Calculated properties

## orthorhombic Ni$_{3}$B$_{2}$ (space group Immm)
HSE06 results
remark: doubtful: it includes the strain energy of another functional's geometry
formation energy per atom: -0.19 eV per atom

## tetragonal NaAlTiSe$_{4}$ (space group I$\bar{4}$)
HSE06 results
V/N: 29.3 Å³/atom

## tetragonal Ta$_{4}$AlW$_{5}$ (space group P4/mmm)
PBEsol results
density of electronic states g(E) within roughly 0.2 eV on either side of the Fermi level: 0.725 states/eV per atom

## Sc5CuSe6S2 (space group R3m), +1% biaxial strain in the (0001) plane, other dimensions held
HSE06 results
nearest-neighbor distance averaged over all atoms: 2.526 Å
shortest bond length from Sc to its first coordination sphere: 2.467 Å
d$_{max}$ from Sc to its first coordination shell: 2.767 Å

## cadmoselite (CdSe), uniaxial strain ∥ [1$\bar{1}$00]: +2.4%
HSE06 results
calculated E$_{g}$: 1.47 eV
measured: unstrained CdSe (α, P63mc): band gap = 1.74 eV (298 K)

## orthorhombic CoB (space group Pnma)
r2SCAN results
V/N: 7.6 Å³/atom
measured: volume = 7.86 Å³/atom (diffraction)

## BeCdHgTe3 (space group P3m1)
r2SCAN results
K$_{0}$: 44 GPa

## MgNi5 (space group Cmmm)
SevenNet-0 (machine-learned potential) results
K$_{0}$: 156 GPa

## orthorhombic AgC$_{2}$N$_{3}$ (space group Pnma), (100) biaxial strain, ε = +1.2%
PBEsol results
E$_{strained}$ − E$_{unstrained}$: -0.068 meV per atom
mean in-plane stress σ$_{∥}$ (positive = tensile): 0.136 GPa

## monoclinic ordered Ga$_{0.5}$Al$_{0.5}$N (space group Cm)
HSE06@PBE results
calculated E$_{g}$ (direct): 4.265 eV

## orthorhombic Ba$_{3}$Fe$_{2}$O$_{5}$ (space group Immm)
HSE06 results
largest on-site spin moment: 3.655 Bohr magnetons

## monoclinic Pb$_{2}$CdSn$_{3}$S$_{6}$ (space group C2/m), -3% strain along [100], no Poisson relaxation
r2SCAN results
calculated E$_{g}$ (direct): 0.475 eV

## AuSb3O6 (space group P2/m)
r2SCANh results
calculated E$_{g}$: 1.04 eV

## rhombohedral PdPt$_{3}$Se$_{8}$ (space group R$\bar{3}$), (0001) biaxial strain, ε = +2.4%
PET-OMat-S (machine-learned potential) results
E$_{strained}$ − E$_{unstrained}$: 4.401 meV per atom
mean in-plane stress σ$_{∥}$ (positive = tensile): 1.588 GPa

## triclinic Ga$_{5}$NPAs$_{3}$ (space group P1), P1-type order, 45% pairs of dissimilar atoms
PET-OMat-S (machine-learned potential) results
shear modulus (VRH average): 46.85 GPa
VRH-averaged elastic modulus E: 115.5 GPa
highest Γ-point phonon frequency of the simulation cell: 528.0 cm⁻¹
relative energy taking the Cm atomic ordering with 42% unlike-species pairs as zero: 2.942 meV per atom
VRH Poisson's ratio: 0.232
theoretical Vickers hardness (H$_{v}$, empirical model): 7.075 GPa

## orthorhombic SbNS$_{2}$Cl$_{6}$ (space group Immm)
HSE06+D3 results
effective mass of electrons: 2.28 m0

## rhombohedral Mg$_{2}$ZrPbO$_{6}$ (space group R3)
HLE17 results
calculated E$_{g}$ (direct): 2.760 eV

## tetragonal V$_{5}$S$_{4}$ (space group I4/m), (100)-plane biaxial strain: +2.4%, cell clamped out of plane
r2SCAN results
calculated E$_{g}$: 0.00 eV

## tetragonal Ba$_{2}$Ca$_{2}$AsBiS (space group I4mm)
MACE-MPA-0+D3(BJ) (machine-learned potential) results
remark: without LO-TO splitting
highest-frequency Γ mode without LO–TO splitting: 370 cm⁻¹

## C9H8BrNS (space group P-1, #2), P = 0.5 GPa
HSE06+D3 results
remark: doubtful: the cells may differ in a second way, such as a distortion that only some of them made, so their differences needn't come from the stated change
density: 1.872 g/cc
relative volume change: -8.642 %

## cubic ZnF$_{2}$ (space group Fm$\bar{3}$m)
HISS results
V/N: 10.3 Å³/atom
measured: ZnF2 (P42/mnm): volume = 11.56 Å³/atom (diffraction)

## monoclinic Bi$_{3}$SbO$_{2}$S$_{4}$ (space group Cm), P = 3 GPa
LDA results
calculated E$_{g}$ (direct): 1.025 eV

## tetragonal HfCr$_{4}$Al$_{3}$ (space group P4/mmm)
r2SCAN results
frequency of the lowest Γ-point optical mode (negative values denote imaginary frequencies): 101.0 cm⁻¹

## orthorhombic CoNi$_{3}$Al$_{4}$ (space group Pmmm), (100) biaxial strain, ε = +2%
r2SCAN results
remark: doubtful
E$_{strained}$ − E$_{unstrained}$: 6.912 meV per atom